trigonal Ti$_2$Hg$_2$O in P-3m1, no. 164; r2SCAN; formation energy: -1.09 eV per atom
ScZr2Po6 in P-31m; r²SCAN+rVV10; volume: 33.1 Å³ per atom
SnSe (dopant: Na, doping density: 10^18.64/cm³, growth: 283 °C at anion share 1); HSE (33% exact exchange); acceptor level: 0.00300 eV
(011) orthorhombic PbI$_2$ surface in Pmmn, no. 59; rev-vdW-DF2; surface energy: 0.16 J/m²
tetragonal Li$_2$CaSiO$_4$ in I-42m, no. 121; PBEsol ΔSCF, scaled to measurement; estimated energy of Ce³⁺'s lowest 4f-5d absorption: 3.41 eV
orthorhombic ErRuSi in Pnma, no. 62; r2SCAN; density: 9.43 g/cm³; energy above competing phases: -25 meV/atom; states at Fermi level: 0.76 per eV per atom
(001) tetragonal RbIr$_2$P$_2$ surface in I4/mmm, no. 139; r²SCAN+rVV10; work function: 1.65 eV
(10-12) hexagonal LaAuSi surface in P6$_3$/mmc, no. 194; PBE; work function: 3.42 eV
orthorhombic PbSnF$_8$ in Cmmm, no. 65; r²SCAN+rVV10; magnetic moment: 0.00 μB per atom
NbPt5P in P4/mmm; PBEsol; volume: 15.3 Å³ per atom
rhombohedral Li$_2$Al$_3$TaO$_8$ in R-3m, no. 166; r2SCAN; shear modulus: 94 GPa; Young's modulus: 234 GPa
BaPt2Si2 in I4/mmm, (001) surface; r2SCAN; surface energy: 0.79 J/m²
SiC: 4H-SiC with 3 O added and 1 C removed, in charge state +2, structure 614cfa; PBEsol; energy from the start: 0.63 eV
tetragonal Sb(PO$_4$)F$_2$ in P4/n, no. 85; r2SCAN; calculated band gap: 4.78 eV
Na3Al3(PO4)4 in C2/c; NEVPT2; energy of Cr³⁺'s ⁴T2 band: 2.05 eV; energy of Cr³⁺'s ⁴T1(F) band: 3.08 eV
(001) orthorhombic La$_3$Ru surface in Pnma, no. 62; PBE; surface energy: 0.75 J/m²
P-Cu$_2$WS$_4$; HSE06+D3; calculated least direct gap: 2.63 eV; density: 5.04 g/cm³; energy above competing phases: 124 meV/atom
KIrGe in Cmcm, (010) surface; r2SCAN; work function: 1.72 eV
orthorhombic MgCu$_3$ in Pmmn, no. 59; r2SCAN; magnetic moment: 0.00 μB per atom
tetragonal Pd$_5$AlP in P4/mmm, no. 123; r2SCAN; volume: 14.7 Å³ per atom
tetragonal KCaSb in P4/nmm, no. 129; HSE06; calculated band gap: 2.20 eV
orthorhombic PrYThAl$_4$ in Imm2, no. 44; r2SCAN (remark: 4f moments left out); largest atomic moment: 0.15 μB; magnetisation: 0.06 T; size of the spin polarisation at Fermi level: 38 %; lead of parallel spins over the best other order: 20 meV per magnetic atom
(0001) trigonal Ga$_2$SeS surface in P-3m1, no. 164; band alignment in G0W0 (on r²SCAN's bands); ionisation energy by G0W0: 6.50 eV; electron affinity by G0W0 at the most stable face: 3.90 eV
HfO2: monoclinic HfO2 with 1 C and 2 N added, and 2 O removed, structure 1ce7e3; r2SCAN; energy from the start: -1.47 eV